{"compound": "Li2O", "space_group": "Pnma", "system": "-1.5% uniaxial strain along [001]", "method": "PBEsol+D3(BJ)", "directionally averaged hole effective mass (harmonic mean) [m_0]": 1.488}
{"compound": "C6H3Cl2NO2", "space_group": "P21/m, #11", "method": "rVV10", "remark": "without LO-TO splitting", "highest-frequency Γ mode without LO–TO splitting [cm^-1]": 3140}
{"compound": "LaTlInSbSe4", "space_group": "P2/m", "method": "PET-MAD-S 1.6 (machine-learned potential)", "lowest q = 0 optical phonon frequency ν_opt (minus sign if imaginary) [cm^-1]": -54.36}
{"compound": "α-germanium(II) sulfide", "method": "r2SCAN+rVV10", "directionally averaged hole effective mass (harmonic mean) [m_0]": 1.028, "median of the energy distribution of optical transitions [eV]": 4.397, "experimental value": "hole mass = 2.44 m_e (orthorhombic layered, along c, 77 K, ARPES)"}